{"formula": "V5MnCo4", "sg": "P4/mmm", "xc": "DFT (PBEsol)", "volume [Å³ per atom]": 11.6}
{"formula": "Ba2SrV2O8", "sg": "R-3m", "xc": "hybrid DFT (HSE06)", "volume [Å³ per atom]": 15.5}
{"formula": "Nb2GaC MAX phase", "sg": "P63/mmc", "case": "+1% uniaxial strain along [0001]", "xc": "DFT (PBEsol)", "volume [Å³ per atom]": 14.2}
{"formula": "Zr6CSb", "sg": "R-3", "xc": "MACE-MPA-0 (machine-learned potential)", "volume [Å³ per atom]": 20.5}
{"formula": "Ni3Fe", "sg": "P63/mmc", "xc": "EAM (force field)", "volume [Å³ per atom]": 11.2, "expt.": "Ni3Fe (Pm-3m): volume 11.14 Å³/atom (diffraction)"}
{"formula": "Sc2FeRu3C2P2", "sg": "Cm", "case": "ε_biax = +0.8% in the (100) plane", "xc": "DFT (r2SCAN)", "volume [Å³ per atom]": 13.3}
{"formula": "Ti3MoAlCo", "sg": "Amm2", "xc": "EAM (force field)", "volume [Å³ per atom]": 16.2}
{"formula": "Ba6AlBiSb", "sg": "P-6", "xc": "DFT (PBEsol)", "volume [Å³ per atom]": 41.2}
{"formula": "NaPbRhH6", "sg": "F-43m", "xc": "MACE-MPA-0 (machine-learned potential)", "volume [Å³ per atom]": 11.5}
{"formula": "ditantalum silicide", "sg": "I4/mcm", "case": "[110] axis strained uniaxially by +2.4%", "xc": "r2SCAN+SOC", "volume [Å³ per atom]": 16.2}
{"formula": "Mg2Nb3O8", "sg": "C2/m", "xc": "DFT (r2SCAN)", "volume [Å³ per atom]": 11.7}
{"formula": "molybdenum monoboride", "sg": "I41/amd", "xc": "PET-OMat-S (machine-learned potential)", "volume [Å³ per atom]": 10.4, "expt.": "volume 10.23 Å³/atom (diffraction)"}
{"formula": "CoNiAl3", "sg": "Imm2", "case": "ε_biax = +0.5% in the (100) plane", "xc": "PET-OMat-S (machine-learned potential)", "volume [Å³ per atom]": 13.4}
{"formula": "NaBaCdSb", "sg": "F-43m", "xc": "DFT (r2SCAN)", "volume [Å³ per atom]": 32.9}
{"formula": "CsRbNiCl5", "sg": "Imm2", "xc": "hybrid DFT (HSE06)", "volume [Å³ per atom]": 32.8}
{"formula": "MgMn2Al5", "sg": "I4/mmm", "xc": "SevenNet-0 (machine-learned potential)", "volume [Å³ per atom]": 15.0}
{"formula": "Fe2Sb3", "sg": "R-3c", "xc": "hybrid DFT (HSE06)", "remark": "doubtful", "volume [Å³ per atom]": 22.2}
{"formula": "zirconium triselenide", "sg": "P21/m", "case": "[001] axis strained uniaxially by -0.8%", "xc": "HSE06+D3", "volume [Å³ per atom]": 24.0, "expt.": "unstrained ZrSe3 (P21/m): volume 23.89 Å³/atom (diffraction)"}
{"formula": "Ru4NiCu3Al8", "sg": "Amm2", "case": "ε_biax = -0.5% in the (010) plane", "xc": "PET-OMat-S (machine-learned potential)", "volume [Å³ per atom]": 13.2}
{"formula": "Au2Cu3", "sg": "C2/m", "xc": "SOGGA", "volume [Å³ per atom]": 13.6}
{"formula": "WRu6Si5", "sg": "Cmmm", "xc": "r2SCAN+SOC", "volume [Å³ per atom]": 12.9}
{"formula": "HfNi7", "sg": "P-6m2", "xc": "DFT (r2SCAN)", "remark": "doubtful", "volume [Å³ per atom]": 11.6}
{"formula": "TiW2Al6", "sg": "C222", "case": "at 6 GPa", "xc": "SOGGA", "volume [Å³ per atom]": 14.8}
{"formula": "WAu5", "sg": "P-62m", "case": "ε_biax = -1.2% in the (0001) plane", "xc": "EAM (force field)", "volume [Å³ per atom]": 17.2}
{"formula": "Co2FeNiS6", "sg": "R3", "case": "[0001] axis strained uniaxially by +1.5%", "xc": "DFT (PBEsol)", "volume [Å³ per atom]": 13.6}
{"formula": "TiPtO4", "sg": "C2/m", "xc": "r2SCAN+D3(BJ)", "volume [Å³ per atom]": 11.6}
{"formula": "Ge3Sn8C", "sg": "P3m1", "case": "ε_biax = -3% in the (0001) plane", "xc": "PET-OMat-S (machine-learned potential)", "volume [Å³ per atom]": 28.7}
{"formula": "C6H6S6", "sg": "P21/c", "case": "at 6 GPa", "xc": "HSE06+D3", "volume [Å³ per atom]": 10.9, "expt.": "C6H6S6 (P21/c) at ambient pressure: volume 14.51 Å³/atom (293 K, diffraction)"}
{"formula": "Pd3S", "sg": "Cmcm", "case": "[100] axis strained uniaxially by -1.5%", "xc": "HISS", "volume [Å³ per atom]": 15.6}
{"formula": "SrYAuS3", "sg": "C2/m", "xc": "vdW-DF3-opt2", "volume [Å³ per atom]": 22.7}
{"formula": "TiVB6", "sg": "Cm", "xc": "DFT (r2SCAN)", "volume [Å³ per atom]": 8.1}
{"formula": "Mo2CoGe", "sg": "F-43m", "xc": "DFT (r2SCAN)", "volume [Å³ per atom]": 14.1}